Calculated properties

According to HSE06@PBE, In4GaAlP6 (space group Cm) has a calculated energy gap of 1.79 eV.

According to B3LYP, In₂AlSbAs₂ (space group #156) (remark: doubtful: the run may have ended in a false, metastable or unconverged electronic or spin state) has a calculated energy gap of 0.00 eV.

According to DFT-HSE06, wurtzite BAs has a calculated energy gap of 1.81 eV. Experiment gives BAs (cubic (zinc blende), F-43m) a band gap of 1.82 eV (single crystal, 300 K, UV-visible absorption).

At the DFT-PBEsol level, Hf₂NiCu (space group #38) (+1% equibiaxial strain in (001)) shows a calculated energy gap of 0.00 eV.

At the HSE06@PBE level, Ge3Si7 (space group Cm) (-2.4% uniaxial strain along [010]) shows a calculated energy gap of 0.75 eV. Experiment gives Si0.70Ge0.30 (alloy, amorphous) an optical gap of 1.5 eV (film, hydrogenated amorphous alloy).

At the DFT-PBE level, BaSrTi₂O₆ (space group #99) shows a calculated energy gap of 1.84 eV. In the lab, Ba0.5Sr0.5TiO3 (alloy, Pm-3m) shows an optical gap of 3.05 eV (film, spin-coated at 5500 rpm on Si, annealed at 850 C, Tauc plot from reflectance).

At the RPBE level, NaTi₂CAs (space group #99) (uniaxial ε_[100] = -3.6%, ε_⊥ = 0) shows a calculated energy gap of 0.00 eV.

According to DFT-PBEsol, LaYS₃ (space group #156) (+0.5% strain applied along the [112̄0] axis) has a calculated energy gap of 2.01 eV. When unstrained LaYS3 (P21/m) is measured, the band gap is 2.0 eV (at an unstated temperature).

At the GW (G0W0@PBE) level, MgSiO3 (space group R3c) shows a calculated energy gap of 7.73 eV. Experimentally, MgSiO3 (enstatite, Pbca) has a band gap of 8.8 eV (300 K, normal-incidence specular reflectance).

At the revTPSS level, Y₂InGaS₆ (space group #187) (under an applied pressure of 6 GPa) shows a calculated energy gap of 0.66 eV.

At the HSE06@PBE level, Ga3AlP4 (space group P3m1) (on the lattice of Ga3AlAs4) shows a calculated energy gap of 1.77 eV.

According to HSE06@PBE, HgZn₃Te₄ (space group #156) has a calculated energy gap of 1.00 eV.

At the rSCAN level, rock-salt SrSe (under an applied pressure of 2 GPa) shows a calculated energy gap of 2.57 eV. When SrSe (Fm-3m) at ambient pressure is measured, the band gap is 3.81 eV (single crystal, optical spectra).

According to GW (G0W0@PBE), HfZrO₄ (space group #115) (+1.5% equibiaxial strain in (100)) has a calculated energy gap of 5.87 eV.

According to DFT-PBEsol, Na₂Zn₂O₃ (space group #14) has a calculated energy gap of 1.07 eV.

At the DFT (LDA) level, Cs₂CdS₂O₆ (space group #166) (under an applied pressure of 1.5 GPa) shows a calculated energy gap of 3.50 eV.